According to GFN1-xTB (tight binding), indium phosphide (InP) has a V/N of 26.7 Å³ per atom. When InP (F-43m) is measured, the volume is 25.41 Å³/atom (diffraction).